Calculated properties

When Ag5BrI4 [I4/mmm, no. 139] (+1% biaxial strain parallel to (110)) is calculated with HSE06, the calculated band gap is 1.81 eV.
When A-type yttria [P-3m1, no. 164] (+1.8% shear, axes [0001] and [11-20]) is calculated with PBEsol (remark: without LO-TO splitting), the top optical phonon is 507 cm-1. Measurements on unstrained Y2O3 (Ia-3) find a highest zone-centre phonon of 592 cm⁻¹ (powder, Raman).
We ran LDA on LaRhSn3 [I4mm, no. 107] and found that its density of states within about 0.2 eV of the Fermi level is 0.369 states/eV per atom.
We ran r2SCANh+SOC on Hg3Te7Zn4 [I-4m2, no. 119] and found that its calculated band gap is 0.84 eV.
We ran r2SCAN+SOC on stannite-type Cu2GeHgS4 and found that its calculated band gap is 0.30 eV. Experimentally, Cu2GeHgS4 (high-temperature orthorhombic, Pmn21) has a band gap of 1.6 eV.
We ran PET-MAD-S 1.6 (machine-learned potential) on Ag2PdY3 [P4/mmm, no. 123] (remark: without LO-TO splitting) and found that its top optical phonon is 158 cm-1.
When CrB-type YSi [Cmcm] is calculated with PET-OMAD-S (machine-learned potential), the energy of formation is -0.93 eV/atom. In experiments on YSi (Cmcm), the formation enthalpy is -135 kJ/mol (298 K).
We ran r2SCAN+D3(BJ) on As2S6Ti [R3, no. 146] (remark: without LO-TO splitting) and found that its top optical phonon is 413 cm-1.
We ran AK13 on Cs2CuF6K [Fm-3m, no. 225] (-2.4% biaxial strain parallel to (111)) and found that its calculated band gap is 1.89 eV.
We ran rev-vdW-DF2 on Ta2Al [P63/mmc] and found that its lowest optical phonon at the zone centre (negative if imaginary) is 24.11 cm⁻¹.
When CaGa4P4S [R3m] is calculated with HSE06, the calculated band gap is 1.75 eV.
We ran PBEsol on Pd4ScZn6Zr [I4mm, no. 107] and found that its energy of formation is -0.46 eV/atom.